First-principles data

| Formula | Space group | System | Theory | Remark | Result |
|---|---|---|---|---|---|
| LiCuZn4Al2O8(100) slab | Pm | - | r²SCAN | - | surface energy per unit area 1.04 J/m2 |
| MgMoO3 | P-1 | - | r2SCAN+U | the magnetic order is undecided | max. atomic moment 1.01 μ_B; spontaneous magnetization 0.00 T |
| B2AsP | I-42d | (110) surface | r²SCAN | - | surface energy per unit area 1.83 J/m2 |
| Fe4GaSb | P3m1 | - | r²SCAN | - | ΔHf 0.13 eV/atom |
| CeNiGe3 | I4mm | - | LDA | - | total magnetic moment per atom 0.12 μB/atom |
| Gd2Zr2O7 | Fd-3m | - | r2SCAN, with HSE06's ε∞ | - | highest zone-centre vibrational frequency including the LO shift 769 1/cm |
| Ca2MgPt7P3 | I-4m2 | - | r²SCAN | - | ΔHf -1.03 eV/atom |
| Nb2ReRuAu2(100) slab | Pmma | - | r²SCAN | - | r2SCAN molecular adsorption energy of H2O -0.93 eV |
| CrAlSb2 | Imm2 | - | HSE06+D3 | - | calculated bandgap 0.00 eV |
| La2B4O9 | P-1 | - | an estimate of Ce³⁺'s light (PBEsol ΔSCF and a learned potential's force constants) | - | estimated Stokes shift of the Ce³⁺ emission 0.44 eV; estimated FWHM of each of the two Ce³⁺ emission bands at 300 K 272 meV |
| Sc2Cr2GeO11 | R-3 | - | r2SCAN+rVV10 | - | shear elastic modulus 25 GPa; Young's modulus (Y) 63 GPa |
| ZrCu5 | F-43m | (211) surface | r²SCAN | - | surface energy per unit area 1.86 J/m2 |
| SrCa2(O2)3 | C2/c | - | HSE06 | - | calculated minimum direct energy gap 5.69 eV; calculated band gap including spin-orbit coupling 5.11 eV |
| barium oxide (BaO) | P4/nmm | - | r²SCAN | - | total magnetic moment per atom 0.00 μB/atom |
| Ba3V4O13 | C2/c | - | HSE06 | - | total magnetic moment per atom 0.00 μB/atom |
| Sn3GeSe4 | Pmc21 | - | HSEsol | - | calculated bandgap 0.94 eV |